Computed values

Formula, Symmetry, System, Functional, Result, measured
L10 AuFe, -, -, r2SCAN+SOC, electronic density of states near the Fermi level (within about 0.2 eV) 0.576 states/eV per atom; maximum site-projected spin moment 3.160 μ_B; largest single-atom μ_orb (magnitude) 0.049 μ_B, "AuFe (P4/mmm): ordered moment 2.5 μB (film, for Fe)"
Ru-Mo compound RuMo₃, #11, P = 6 GPa, rev-vdW-DF2, electronic density of states near the Fermi level (within about 0.2 eV) 0.938 states/eV per atom, -
rock-salt YSe, Fm-3m, -, GW (G₀W₀@PBE), electronic density of states near the Fermi level (within about 0.2 eV) 0.493 states/eV per atom; mean carrier speed at the Fermi energy 8.621 10⁵ m/s, -
Y2FeO4, I4/mmm, at 4 GPa, BEEF-vdW, electronic density of states near the Fermi level (within about 0.2 eV) 0.307 states/eV per atom; spin polarization near the Fermi level -64.27 %; maximum site-projected spin moment 2.304 μ_B, -